Task: estimate the HSE03 result for SnGe$_{4}$SeTe$_{4}$ (R3m, rhombohedral).
Answer: calculated minimum vertical band gap 0.845 eV

Experiment gives Al0.5In0.5N (alloy, wurtzite, P63mc) an optical gap of 2.56 eV (film, sputtered on sapphire, degenerate n-type 10^20-10^21 cm-3, Burstein-Moss shifted).
Task: estimate the HSE06@PBE result for AlInN$_{2}$ (I$\bar{4}$2d, tetragonal).
Answer: calculated minimum vertical band gap 2.504 eV

Task: estimate the PBE+D4 result for a sheet of thallous oxide (R$\bar{3}$m, rhombohedral) (4 layers).
Answer: calculated minimum vertical band gap 0.779 eV

Measurements on ScN (Fm-3m) find a smallest direct gap of 2.1 eV (rock-salt).
Q: What does DFT-r2SCAN give for B1 scandium mononitride?
A: The calculated minimum vertical band gap is 1.302 eV.

Task: estimate the HSEsol result for a (010)-oriented lead zirconate titanate 50/50 surface (Amm2, orthorhombic) (8.0 Å film).
Answer: calculated minimum vertical band gap 3.860 eV

In experiments on bulk SiO2 (P42/mnm), the optical gap is 8.75 eV (single crystal, 290 K, optical absorption threshold).
Q: What does DFT-PBE give for the (110) surface of SiO2 (I-4) (12.5 Å film)?
A: The calculated minimum vertical band gap is 3.736 eV.

In the lab, LiNbO3 (R3c) shows a smallest direct gap of 4.3 eV (single crystal, 298 K, direct transition).
Task: estimate the DFT (LDA) result for ferroelectric LiNbO3 (R3c).
Answer: calculated minimum vertical band gap 3.413 eV

In experiments on Zn2MgO3 (alloy, P63mc), the band gap is 3.99 eV (film, optical transmission).
Task: estimate the DFT (LDA) result for a (100)-oriented Zn$_{2}$MgO$_{3}$ surface (C2/m, monoclinic) (8.9 Å film).
Answer: calculated minimum vertical band gap 0.522 eV